First-principles data

We ran B3LYP on Ga2AlN3 (P3m1) and found that its theoretical band gap is 4.29 eV. When Ga2AlN3 (alloy, P63mc) is measured, the band gap is 4.09 eV (film, photoluminescence peak).
We ran GW (G₀W₀@PBE) on marcasite-type ruthenium diarsenide (at 4 GPa) and found that its theoretical band gap is 0.81 eV. Experiment gives RuAs2 (Pnnm) at ambient pressure a band gap of 0.69 eV (powder, temperature-dependent resistivity).
When ZnGeN2 (P-6m2) (on the lattice of ZnSiN2) is calculated with DFT-PBE, the theoretical band gap is 0.00 eV. In the lab, unstrained ZnGeN2 (orthorhombic, Pna21) shows a band gap of 3.3 eV (direct).
We ran HSE06@PBE on CdSn3O4 (P4mm) (on the lattice of MgSn3O4) and found that its theoretical band gap is 0.64 eV.